First-principles data

O2 Sn1 (#15) / PBE / atomic volume: 17.3 Å^3/atom; vs expt.: O2 Sn1 (P42/mnm): volume = 11.91 Å³/atom (diffraction)
Al3PAsSb (Imm2) / r²SCAN+rVV10 / reciprocal of the direction-averaged inverse hole effective mass: 0.271 m_e
AgCu4 (C2/m), -1% biaxial strain in the (100) plane / r²SCAN / atomic volume: 12.6 Å^3/atom
Br2 In1 P2 V1 (#187) / r²SCAN+rVV10 / density of states within about 0.2 eV of the Fermi energy: 0.545 states/eV per atom
rock-salt TbN, uniaxially strained by +1.6% along [111], zero transverse strain / PBEsol / theoretical VBM–CBM gap: 0.00 eV
Br1 Mo1 P1 (#187) / rev-vdW-DF2 / density of states within about 0.2 eV of the Fermi energy: 1.095 states/eV per atom
L12 Pd3Fe / PET-OMat-S (machine-learned potential) / polycrystalline longitudinal elastic wave velocity vl: 4.684 km s⁻¹ / vt (polycrystal): 2.487 km s⁻¹ / Debye temperature ΘD from the average sound velocity: 337.8 K
Al2 As1 Sb1 (#115) / PBEsol / theoretical direct band gap: 0.679 eV